Simulation summary

- Ni3Si [Pm-3m], +2% biaxial strain in the (110) plane: MS2 volume 10.5 Å³/atom
- As1 Pd5 Pt1 [P4/mmm, #123], -1.5% biaxial strain in the (001) plane: TM volume 15.2 Å³/atom
- In4BN2As3 [R3m]: DFT-r2SCAN volume 20.1 Å³/atom
- Al5 Cu3 [C2/m, #12], at 4 GPa: DFT-r2SCAN volume 13.5 Å³/atom
- Cs1 Te4 Tl1 Y2 [P6̄m2, #187], +2.4% biaxial strain in the (0001) plane: DFT-HSE06 volume 38.3 Å³/atom
- Al1 In1 S8 W2 [C2/m, #12], C2/m order with 100% unlike pairs: DFT-PBEsol volume 19.1 Å³/atom
- Ba2 Mn1 O3 [P3̄m1, #164]: DFT-r2SCAN volume 17.2 Å³/atom; vs measured: Ba2 Mn1 O3 (Cc): volume = 17.88 Å³/atom (diffraction)
- Sc1 Si2 [C2/m, #12]: DFT-r2SCAN volume 18.1 Å³/atom; vs measured: Sc1 Si2 (P6/mmm): volume = 14.97 Å³/atom (diffraction)